First-principles data

Calculations on hcp La (P63/mmc) (+2.4% uniaxial strain along [11-20]) with DFT-PBEsol yield an average volume per atom of 34.9 A^3/atom. Experiment gives unstrained La (Fm-3m) a volume of 37.30 Å³/atom (diffraction).